Computed values

When AlB5N6 in R32 is calculated with PBE+D3(BJ), the lattice constant a is 4.527 Å, the lattice constant c is 19.28 Å, the density is 2.402 g/cm³ and the mean distance to the nearest neighbour is 1.487 Å. We ran PBEsol on GeH in P42/mmc and found that its density is 5.267 g/cm³, its mean distance to the nearest neighbour is 2.058 Å, its lattice constant a is 2.756 Å, its lattice constant c is 6.112 Å and its mean distance from the Ge site to its 4 nearest neighbours is 2.058 Å. We ran LDA on Se2Sn5Te3 in R-3m (ε_[0001] = +2.4%, uniaxial) and found that its theoretical band gap is 0.00 eV. When Al2GaInN4 in P-42m is calculated with PBE, the formation energy is -0.88 eV per atom. When ClFNa6O8Se2 in Fm-3m is calculated with PBEsol, the Poisson's ratio (Hill average) is 0.254, the longitudinal speed of sound in a polycrystal is 5.033 km/s, the transverse speed of sound in a polycrystal is 2.889 km/s and the elastic Debye temperature is 381.3 K. Measurements on unstrained Pt3Ti (Pm-3m) find a volume of 14.80 Å³/atom (diffraction). When L12 Pt3Ti in Pm-3m ((110) biaxial strain, ε = +1%) is calculated with PBEsol, the volume is 15.0 Å³ per atom. We ran PBE on Ta5Ge3 in I4/mcm (-1% uniaxial strain along [110]) and found that its mean transverse strain is 0.291 %. When Sc2PbS4 in Pnma (+3% uniaxial strain along [001]) is calculated with MACE-MPA-0 (machine-learned potential), the energy relative to the unstrained cell is 3.569 meV/atom and the uniaxial stress, positive in tension is 1.816 GPa. When GeSb8Si5 in Pm (ε_[100] = +1%, uniaxial) is calculated with MACE-MPA-0 (machine-learned potential), the energy relative to the unstrained cell is 0.183 meV/atom and the uniaxial stress, positive in tension is 0.182 GPa. We ran rev-vdW-DF2 on AsSbSi2Te5 in P3m1 (P3m1 chemical order, 20% hetero-pairs) and found that its volume is 27.7 Å³ per atom. We ran PET-OMAD-S (machine-learned potential) on Ag7Au2Sn3 in Amm2 ([010]–[100] shear strain: +2.4%) and found that its energy relative to the unstrained cell is 0.370 meV/atom and its shear stress is 0.332 GPa. We ran GW (G0W0@PBE) on BrIPb in F-43m (under 4 GPa pressure) and found that its theoretical band gap is 2.89 eV. We ran PBE on N2NbTa in Ama2 ((100) biaxial strain, ε = -1.6%) and found that its longest distance from Ta to its first shell of neighbours is 2.226 Å and its strain normal to the (100) plane is 0.586 %. We ran LDA on AlAs4Ga3 in Cm and found that its density is 5.025 g/cm³, its mean distance to the nearest neighbour is 2.428 Å, its lattice constant a is 14.74 Å, its lattice constant b is 3.960 Å, its lattice constant c is 6.852 Å and its β of the conventional cell is 117.7 °. When O5TiW in Pmn21 ((001) biaxial strain, ε = -1%) is calculated with PET-OMAD-S (machine-learned potential), the energy relative to the unstrained cell is 2.227 meV/atom and the mean in-plane stress, positive in tension is -2.784 GPa. When NiPd in P63/mmc is calculated with EAM (force field) (remark: without LO-TO splitting), the highest zone-center phonon is 254 cm⁻¹. When FeGeTa in P-62m (spin polarisation off) is calculated with r2SCAN+rVV10, the volume is 13.7 Å³ per atom. We ran PBE on Ca2GeHg3 in R-3m (+3% strain along [11-20], no Poisson relaxation) and found that its mean distance to the nearest neighbour is 3.132 Å, its shortest distance from Ge to its first shell of neighbours is 3.044 Å and its longest distance from Ge to its first shell of neighbours is 3.065 Å. When Mg2O4Si (Pnma) at ambient pressure is measured, the volume is 10.37 Å³/atom (298 K, diffraction). When Mg2O4Si in I4/mmm (under 10 GPa pressure) is calculated with PBE, the volume is 8.9 Å³ per atom. We ran LDA on HfMoN2 in P4/mmm and found that its formation energy is -1.32 eV per atom. We ran PBE on CPRu in Pmm2 and found that its density of states within about 0.2 eV of the Fermi level is 0.453 states/eV per atom. We ran ADP (force field) on hcp Cu ((11-20) biaxial strain, ε = -2.4%) and found that its energy relative to the unstrained cell is 8.039 meV/atom and its mean in-plane stress, positive in tension is -4.425 GPa. When Al2As5In3 in Imm2 is calculated with PBEsol, the formation energy is -0.29 eV per atom. When Sr3Ni2O5 in Immm is calculated with PET-OMat-S (machine-learned potential), the shear modulus (Hill average) is 53.74 GPa and the Young's modulus (Hill average) is 134.8 GPa.